Formula	Symmetry	Case	experiment	Theory	Remark	Result
In2Li2STe3	C2, #5	-	-	HSE06 hybrid DFT	-	calculated widest gap near the Fermi level 2.261 eV; calculated gap between filled and empty levels 2.261 eV
rhabdophane-type lanthanum phosphate	-	Ge_P, 1 in every 6 substituted	undoped LaPO4 (P21/c): band gap 8.7 eV	DFT (PBEsol)	-	calculated widest gap near the Fermi level 4.923 eV; calculated gap between filled and empty levels 0.000 eV
BaSrGa4O8	P-31m	neutral Ga vacancy, 42-atom cell	-	r2SCAN meta-GGA	-	calculated widest gap near the Fermi level 2.767 eV; calculated gap between filled and empty levels 0.000 eV
TeS	P1	-	-	PBEsol+D3(BJ)	-	calculated widest gap near the Fermi level 0.990 eV; calculated gap between filled and empty levels 0.990 eV
In2MgO6Sn	R3, #146	neutral Mg_Sn, 40-atom supercell	-	DFT-LDA	-	calculated widest gap near the Fermi level 1.831 eV; calculated gap between filled and empty levels 0.000 eV
FPtS4	P-1, #2	-	-	DD-r2SCANH	-	calculated widest gap near the Fermi level 2.591 eV; calculated gap between filled and empty levels 2.591 eV
Al2As7Ga5	Imm2, #44	-	-	HSE06 hybrid DFT	-	calculated widest gap near the Fermi level 1.730 eV; calculated gap between filled and empty levels 1.730 eV
AuBi2K5	R-3m, #166	-	-	optPBE-vdW	-	calculated widest gap near the Fermi level 0.367 eV; calculated gap between filled and empty levels 0.367 eV
trirutile-type lithium hexafluorogermanate	-	Pt_Li, 1 in every 8 substituted	-	HSE06 hybrid DFT	-	calculated widest gap near the Fermi level 2.485 eV; calculated gap between filled and empty levels 2.485 eV; net spin moment of the cell 1 μB; largest spin moment on one atom 0.763 μB
4H-zinc sulphide	P63mc, #186	Te_S (site 1 of 2), 1 in every 16 substituted	undoped ZnS (4H, P63mc): band gap 3.85 eV	DD-r2SCANH+SOC	-	calculated widest gap near the Fermi level 3.238 eV; calculated gap between filled and empty levels 3.238 eV
Ca2MgO3	P-3m1	P substituting for O (next to 3 Ca and 3 Mg), 1 in 12	-	DD-r2SCANH	doubtful	calculated widest gap near the Fermi level 2.526 eV
Ga3N2P	Cm, #8	-	-	HSE06 hybrid DFT	-	calculated widest gap near the Fermi level 1.099 eV; calculated gap between filled and empty levels 1.099 eV
theta-Al2O3	C2/m	-	band gap 7.4 eV (θ)	DSH	-	calculated widest gap near the Fermi level 8.591 eV; calculated gap between filled and empty levels 8.591 eV
Cd5S6SeZn2	R3m, #160	neutral Se_i, 42-atom supercell	-	HISS	-	calculated widest gap near the Fermi level 1.611 eV; calculated gap between filled and empty levels 1.611 eV
Cd3Mg2S6Zn	P3m1, #156	Ag_Cd (site 1 of 3), 1 in every 12 substituted	-	N12	doubtful: the moment doesn't fit the electron count, so bands are partly filled on this k-mesh	calculated widest gap near the Fermi level 1.748 eV; calculated gap between filled and empty levels 0.000 eV
WMo3S4Se4	Pmm2	-	-	HSE06 hybrid DFT	-	calculated widest gap near the Fermi level 1.308 eV; calculated gap between filled and empty levels 1.308 eV
Ge3HfO8	P2/m, #10	Ag_Ge (site 2 of 2), 1 in every 12 substituted	-	B1WC	-	calculated widest gap near the Fermi level 1.568 eV; calculated gap between filled and empty levels 1.568 eV; net spin moment of the cell 1 μB; largest spin moment on one atom 0.329 μB
Pd3V2S8	-	sheet	-	HSE06 hybrid DFT	-	calculated widest gap near the Fermi level 2.766 eV; calculated gap between filled and empty levels 2.766 eV
Al3Ga3InSb7	Imm2, #44	neutral Al_Ga (site 2 of 3), 28-atom supercell	-	M06-2X	-	calculated widest gap near the Fermi level 3.262 eV; calculated gap between filled and empty levels 3.262 eV
AgBrHgS	Pmma, #51	Au_Hg (site 1 of 2), x_Au = 25%	-	DFT (PBEsol)	-	calculated widest gap near the Fermi level 1.075 eV; calculated gap between filled and empty levels 0.000 eV
Br6GePb2	P-31m, #162	Sb_Pb, 1 in every 6 substituted	-	DD-RSH-CAM	doubtful: the cell's symmetry or starting geometry may have kept it from a lower structure	calculated widest gap near the Fermi level 1.700 eV; calculated gap between filled and empty levels 1.345 eV; net spin moment of the cell 1 μB; largest spin moment on one atom 0.511 μB
kesterite-type CZTSe	-	Nb_Cu (site 1 of 2), 1 in every 10 substituted	undoped Cu2ZnSnSe4 (tetragonal, I-4): band gap 1.0 eV	HSE06 hybrid DFT	doubtful: the moment doesn't fit the electron count, so bands are partly filled on this k-mesh	calculated widest gap near the Fermi level 0.230 eV; calculated gap between filled and empty levels 0.000 eV; net spin moment of the cell 0.750 μB; largest spin moment on one atom 0.952 μB
SnHgSe2	R3m	neutral Se vacancy (next to 3 Hg), 28-atom cell	-	RS-DDH	-	calculated widest gap near the Fermi level 0.463 eV; calculated gap between filled and empty levels 0.463 eV
Al5As3GaSb3	Pm, #6	neutral Al_Sb (site 2 of 3), 48-atom supercell	-	GW (G0W0 from r2SCAN)	doubtful	calculated widest gap near the Fermi level 0.601 eV; calculated gap between filled and empty levels 0.601 eV
tetragonal zircon BiVO4	I41/amd	W substituting for V, 1 in 6	-	r2SCAN meta-GGA	-	calculated widest gap near the Fermi level 2.709 eV; calculated gap between filled and empty levels 0.000 eV
C2CuRb	P42/mmc, #131	Ba_Rb, 1 in every 8 substituted	-	HSE06 hybrid DFT	-	calculated widest gap near the Fermi level 2.848 eV; calculated gap between filled and empty levels 0.000 eV
RbMgCl3	Pm-3m	-	-	mTASK	-	calculated widest gap near the Fermi level 7.928 eV; calculated gap between filled and empty levels 7.928 eV
Ba3CaSe4	Cmmm	Sb substituting for Se (next to 5 Ba and 1 Ca), 1 in 16	-	HSE06 hybrid DFT	-	calculated widest gap near the Fermi level 0.932 eV; calculated gap between filled and empty levels 0.629 eV; net spin moment of the cell 1 μB; largest spin moment on one atom 0.535 μB
NiSe2O5	C2/c	-	-	HISS	-	calculated widest gap near the Fermi level 5.549 eV; calculated gap between filled and empty levels 5.549 eV; largest spin moment on one atom 1.798 μB
petedunnite (CaO6Si2Zn)	C2/c, #15	Ga_Si, 1 in every 8 substituted	-	HSE06 hybrid DFT	-	calculated widest gap near the Fermi level 3.895 eV; calculated gap between filled and empty levels 1.876 eV; net spin moment of the cell 1 μB; largest spin moment on one atom 0.779 μB
Pd2Se3	-	neutral Se_Pd in a sheet, 20-atom supercell	-	HSE06 hybrid DFT	-	calculated widest gap near the Fermi level 1.017 eV; calculated gap between filled and empty levels 1.017 eV
stibnite antimony sulfide	-	vanadium dopant on an antimony site (3-fold site), 1 in every 16 substituted	undoped Sb2S3 (orthorhombic stibnite, Pnma): band gap 1.7 eV (single crystal, optical absorption)	r2SCANh	-	calculated widest gap near the Fermi level 1.317 eV; calculated gap between filled and empty levels 1.317 eV; net spin moment of the cell 2 μB; largest spin moment on one atom 1.888 μB